{"compound": "Hf2CoNi2Si4", "space_group": "Imm2", "method": "PET-MAD-S 1.6 (machine-learned potential)", "cell volume per atom [Å³/atom]": 15.3}
{"compound": "HfSi2", "space_group": "Fddd", "method": "PBE", "frequency of the lowest Γ-point optical mode (negative values denote imaginary frequencies) [1/cm]": 124.7}
{"compound": "Mn2AlB2 MAB phase", "space_group": "Cmmm", "system": "-0.5% uniaxial strain along [100]", "method": "PBE", "density of states N(E) averaged over approximately EF ± 0.2 eV [states/eV per atom]": 0.505, "near-EF spin polarization [%]": 31.92, "maximum local spin moment [Bohr magnetons]": 0.419, "E_strain [meV per atom]": 0.286, "tension-positive uniaxial stress [GPa]": -1.774, "expt.": "unstrained Mn2AlB2 (Cmmm): ordered moment = 0.71 μB (for Mn, at 1.6 K, by neutron diffraction)"}
{"compound": "Al3NSb2", "space_group": "P3m1", "system": "at the lattice parameters of Al3NAs2", "method": "r2SCAN", "average nearest-neighbor distance [angstrom]": 2.172, "mean bond length between the Sb site and its 4 nearest neighbours [angstrom]": 2.446}